[a learned potential, on a structure that the potential relaxed and DFT didn't] monoclinic WLi2KO3F3 (space group P2_1/m, monoclinic): equilibrium volume V0 from ML force field relaxation only (no DFT relaxation) = 13.10 Å^3/atom, ΔEf with both energy and relaxation from an ML potential instead of DFT = -2.751 eV atom⁻¹, ΔE_MLIP vs. competing phases (MLIP-relaxed, not DFT-relaxed) = 35 meV/atom
[r2SCAN] YbIr2 (space group Fd-3m): heat of formation = -0.73 eV atom⁻¹
[r2SCAN] hexagonal Lu2CTe (space group P6_3/mmc, hexagonal): compression modulus = 99 GPa
[r2SCAN] tetragonal technetium silicide Tc2Si (space group I4/mmm, tetragonal): density ρ = 9.41 g/cm³, energy above the lowest-energy combination of other phases = -59 meV/atom, cohesion energy = 6.16 eV atom⁻¹, density of states at the Fermi level = 0.46 per eV per atom
[r2SCAN] tetragonal Co-Fe-Al compound Co2FeAl (space group I4/mmm, tetragonal): magnetization M = 1.25 Bohr magnetons per atom; vs measured: Co2FeAl (Fm-3m): saturation moment per atom = 1.38 μB (at 4.2 or 5 K)
[r2SCAN+rVV10] orthorhombic potassium nickel oxide K2NiO3 (space group Cmcm, orthorhombic): largest site-resolved magnetic moment = 1.79 μ_B, magnetization = 0.00 T, E(lowest non-FM order) − E(FM) = -268 meV per magnetic atom
[r2SCAN] monoclinic Mo2As3P (space group Cm, monoclinic): volume = 16.3 Å^3/atom
[r2SCAN] triclinic RuGe4P4 (space group P1, triclinic): heat of formation = -0.26 eV atom⁻¹
[r2SCAN+rVV10] inverse trirutile WV2O6: density ρ = 6.75 g/cm³, energy above the lowest-energy combination of other phases = -34 meV/atom, cohesion energy = 6.52 eV atom⁻¹; vs measured: density = 6560 kg/m³
[HSE06] orthorhombic BiSrO2Cl (space group Cmmm, orthorhombic): calculated smallest direct band-gap energy Eg,dir = 3.90 eV; vs measured: BiSrO2Cl (Cmcm): band gap = 3.5 eV (powder)
[r2SCAN] TaV2B2 (space group Pmc21): compression modulus = 270 GPa
[r2SCAN+rVV10] monoclinic barium copper telluride BaCuTe2 (space group P2_1/c, monoclinic): calculated E_gap = 0.00 eV
[r2SCAN+rVV10] trigonal iridium technetium chloride IrTcCl6 (space group P-31m, trigonal): volume = 23.6 Å^3/atom
[r2SCAN] monoclinic Na3MnCO3As (space group P2_1, monoclinic): largest site-resolved magnetic moment = 3.97 μ_B, magnetization = 0.00 T, E(lowest non-FM order) − E(FM) = -460 meV per magnetic atom
[r2SCAN] hexagonal Li-Pt-Cu compound Li2Pt3Cu (space group P6_3/mmc, hexagonal): volume = 13.6 Å^3/atom
[r2SCAN+U] monoclinic calcium tungsten oxide CaWO4 (space group P2/c, monoclinic): density ρ = 6.24 g/cm³, energy above the lowest-energy combination of other phases = 26 meV/atom; vs measured: CaWO4 (scheelite, I41/a): density = 6.1 g/cm³ (single crystal)